Calculated properties

Ti4P5 (space group I4/m) was studied in PBEsol, where its theoretical band-gap energy equals 0.00 eV. Within GW (G₀W₀@r²SCAN), orthorhombic HgO ((001) in-plane biaxial strain of -1%) is found to have a theoretical band-gap energy of 2.67 eV. Experimentally, unstrained HgO (montroydite, Pnma) has a band gap of 1.9 eV. Within HSE06, CdP₂O₆ (space group No. 162) is found to have a theoretical band-gap energy of 6.18 eV. AgIn₃As₂Se₂ (space group No. 115) was studied in r²SCAN+D4 (remark: doubtful: the gap is so narrow that the bands may be crossed or inverted), where its theoretical band-gap energy equals 0.05 eV. Within LDA, ZrS₃ (space group No. 11) (uniaxial strain ε = +3% along [010]) is found to have a theoretical band-gap energy of 1.07 eV. Experimentally, unstrained ZrS3 (P21/m) has a band gap of 1.91 eV. InPbCrF₆ (space group No. 143) was studied in DD-r²SCANH, where its theoretical band-gap energy equals 4.05 eV. HfPdCuSn (space group No. 216) was studied in HSE06, where its theoretical band-gap energy equals 0.00 eV. Within HSE06, ZnRuGa (space group No. 63) is found to have a theoretical band-gap energy of 0.00 eV. Within HISS+SOC, SnSiC (space group No. 8) is found to have a theoretical band-gap energy of 0.00 eV. Ga₃PAsSb (space group No. 44) was studied in MS0, where its theoretical band-gap energy equals 0.56 eV. hexagonal MnCoGe (space group P63/mmc) was studied in HSEsol, where its theoretical band-gap energy equals 0.00 eV. CuAgB₂S₂Se₂ (space group No. 5) ((010) in-plane biaxial strain of +1.6%) was studied in HSE06, where its theoretical band-gap energy equals 2.60 eV.